Calculated properties

Q: What does DD-RSH-CAM give for a Cu(S)× center in Cs₂Cu₂SSe (Amm2, No. 38) (36-atom cell)?
A: The computed widest gap near the Fermi level is 1.982 eV, the computed gap between filled and empty levels is 1.734 eV, the net spin moment of the cell is 1 μB and the largest spin moment on one atom is 0.088 μB.

Task: estimate the WC result for a neutral O interstitial in Sr2CrNbO6 (C2/m) (30-atom cell) (remark: not the ground state).
Answer: computed widest gap near the Fermi level 0.613 eV and computed gap between filled and empty levels 0.613 eV
As measured, undoped Sr2CrNbO6 (Fm-3m) has a band gap of 2.36 eV (diffuse reflectance).